formula; space group; observed; functional; remark; result
WNa2O2F4; C2/m, no. 12; WNa2O2F4 (Pbcn): volume = 13.99 Å³/atom (diffraction); DFT (r2SCAN); -; atomic volume 15 Å3/atom
cubic perovskite CrBaO3; Pm-3m, no. 221; -; DFT (PBEsol); not the ground state; frequency of the lowest Γ-point optical mode (negative values denote imaginary frequencies) -132.7 cm^-1
copper(I) oxide; Fm-3m, no. 225; -; DFT (PBEsol); -; frequency of the lowest Γ-point optical mode (negative values denote imaginary frequencies) -324.4 cm^-1
anti-ThCr2Si2-type BiEr2O2; -; -; MGGAC; -; theoretical VBM–CBM gap 0.0 eV